Simulation summary

Cd2SeTe in P-4m2, no. 115 / HSE06@PBE / theoretical smallest direct gap: 1.236 eV
scandium sesquitelluride, 2D form, uniaxial strain of -2% parallel to the shortest primitive vector / PET-MAD-S 1.6 (machine-learned potential) / energy relative to the unstrained cell: 2.736 meV/atom / uniaxial stress, positive in tension: -1.512 N/m
LiCaP in P-62m, no. 189 / GGA-PBEsol / bulk modulus: 53 GPa
Ge5Si7 in Cm, no. 8 / MACE-MPA-0 (machine-learned potential) / elastic Debye temperature: 417.9 K
L12 Pt3Pb in Pm-3m, on the lattice of Pt3Sn / GGA-PBEsol / density of states at the Fermi level: 0.291 states/eV per atom / mean Fermi velocity: 3.086 10⁵ m/s / shear modulus (Hill average): 67.92 GPa / Young's modulus (Hill average): 187.6 GPa / elastic constant C11: 330.7 GPa / elastic constant C12: 228.8 GPa
RbBe2BO3F2 in R32, no. 155 / GGA-PBEsol / mean electron effective mass: 0.55 electron masses
ZrVF6 in I4/mmm, no. 139 / r2SCAN+rVV10 / volume: 16.7 Å³ per atom [observed: ZrVF6 (Fm-3m): volume 16.74 Å³/atom (diffraction)]
Ta2NbCN2 in Cm, no. 8 / PET-OMat-S (machine-learned potential) / bulk modulus: 292 GPa
molybdenum mononitride in I4/mmm, no. 139 / rSCAN (remark: doubtful: it includes the strain energy of another functional's geometry) / energy relative to the NiAs type structure: 236.9 meV/atom
Cs2Rb6VO6 in P63cm / PBE+U / net magnetic moment: 0.00 μB per atom
In3Al2BP6 in Cm / SevenNet-0 (machine-learned potential) / elastic Debye temperature: 316.2 K
NbSnO4 in P2/c, no. 13 / GGA-PBEsol / formation energy: -2.21 eV per atom
21R-SiC in R3m, -0.75% uniaxial strain along [0001] / PBE+D3(BJ) / theoretical band gap: 1.81 eV [observed: unstrained SiC (21R, R3m): band gap 2.86 eV (exciton energy gap, at 4.2 or 6 K)]
Mg3ZnO4 in P4/mmm, at 5 GPa / PBE+D3 / theoretical band gap: 2.79 eV
Cs2PbO3 in Cmc2_1, no. 36, uniaxial strain ε = -1% along [001] / GGA-PBE / longest distance from O to its first shell of neighbours: 2.220 Å / mean transverse strain: 0.239 %
Sr3MnTaO7 in Aea2, no. 41 / PBE+U / volume: 14.1 Å³ per atom
Mg2GaAl3O8 in C2/m, no. 12, (100) plane strained biaxially by -2.4%, remaining dimensions unchanged / r²SCAN / theoretical band gap: 4.97 eV
HfWO4 in P4/mmm / GGA-PBEsol / density: 11.66 g/cm³ / mean distance to the nearest neighbour: 2.127 Å / lattice constant a: 3.534 Å / lattice constant c: 4.859 Å / mean distance from the W site to its 4 nearest neighbours: 2.118 Å
InAl2Sb3 in I-4m2 / r²SCAN (remark: without LO-TO splitting) / highest zone-center phonon frequency: 329 cm⁻¹
Nb3NiSe6 in P6_322, no. 182 / RPBE (remark: not the ground state) / density of states within about 0.4 eV of the Fermi level: 0.597 states/eV per atom / spin polarisation near the Fermi level: -1.96 % / largest spin moment on one atom: 0.647 μB
La4LuSc3O12 in P-1, no. 2, +2% uniaxial deformation along [001], cell otherwise fixed / r²SCAN / mean electron effective mass: 1.51 electron masses
Lu2GaAlO6 in R3 / GGA-PBEsol / mean electron effective mass: 0.35 electron masses
KBe2BO3F2 in R32, no. 155, uniaxial strain ε = -0.8% along [11-20] / GGA-PBEsol (remark: doubtful) / hole mass (harmonic mean over directions): 2.610 m_e
WZ indium monophosphide, +2% isotropic strain within the (0001) plane / GFN1-xTB (tight binding) (remark: without LO-TO splitting) / highest zone-center phonon frequency: 326 cm⁻¹ [observed: unstrained InP (zincblende, F-43m): highest zone-centre phonon 308.2 cm⁻¹ (4.2 K, quoted from earlier work)]
HfSnO4 in Cmmm, no. 65, +0.8% isotropic strain within the (100) plane / GGA-PBE / static dielectric constant: 18.7
Cr2NbC3 in P-3m1, no. 164 / SevenNet-0 (machine-learned potential) (remark: without LO-TO splitting) / highest zone-center phonon frequency: 601 cm⁻¹
Zr3Mo2CrN6 in P3m1, no. 156 / r²SCAN (remark: not the ground state) / net magnetic moment: 0.20 μB per atom
molybdenum monophosphide in P-6m2, no. 187 / revPBE / density of states within about 0.2 eV of the Fermi level: 0.412 states/eV per atom / mean Fermi velocity: 5.916 10⁵ m/s
SbTe in P-3m1, no. 164 / MS2 / theoretical band gap: 0.00 eV
SbSeS in C2/m, no. 12, at 1.5 GPa / PBE+D3(BJ) / longest distance from Se to its first shell of neighbours: 2.802 Å / change in volume: -4.175 %
Na3ClI2 in P-3m1, no. 164, +3% isotropic strain within the (0001) plane / PBE+D3 / volume: 30.3 Å³ per atom
TaNb3V2N6 in P3m1, no. 156, +1.5% isotropic strain within the (0001) plane / SCAN / density of states within about 0.4 eV of the Fermi level: 0.163 states/eV per atom